Calculated properties

Crystal, Symmetry, Case, experimental value, Functional, Remark, Result
Pd6Au2Ag, "C2/m, no. 12", "neutral V(Ag), 36-atom supercell, referenced to the pure elements", -, r²SCAN+SOC, doubtful: it includes the strain energy of another functional's geometry, ΔE_f 1.42 eV
Ba4IrCuZn2, P-6m2, "(11-20) surface, 6.6 Å film", -, HSEsol, doubtful: it includes the strain energy of another functional's geometry, surface formation energy 0.56 J m-2
NbRh2Pt, "P4/mmm, no. 123", -, -, HSE06, -, DOS near E_F (about ±0.4 eV) 0.467 states/eV per atom
La5SiTe4, I4/m, "Y substituting for La (next to 2 Si and 4 Te), 1 in 20", -, r²SCAN+SOC, doubtful: it includes the strain energy of another functional's geometry, substitution energy E_sub 0.52 eV
Ca5Ga3, "Fmmm, no. 69", "neutral Ca(Ga) (site 2 of 3), supercell size: 32 atoms", -, r2SCAN, "doubtful: the average over energy may be far from the value at the Fermi level itself, and can even change the other way", DOS near E_F (about ±0.4 eV) 0.721 states/eV per atom
RbYS2, "R-3m, no. 166", "Ba(Rb), 1/7 substitution", "RbYS2 (R-3m): band gap 4.04 eV (doped, band edge in photoluminescence excitation)", optB88-vdW, -, calculated maximum bandgap in the neighbourhood of the Fermi energy 2.161 eV; calculated E_LUMO − E_HOMO 0.000 eV
ordered Bi2S2.5Se0.5, "C2/m, no. 12", "(0 1 0) face, film 4.0 angstroms in thickness", -, HSE12s, -, calculated band-gap energy 2.05 eV
Cr2CuAgSbS6, "C2, no. 5", -, -, r2SCAN, -, average distance from Ag to its 2 nearest neighbors 2.307 Å; average distance from Cu to its 2 nearest neighbors 2.156 Å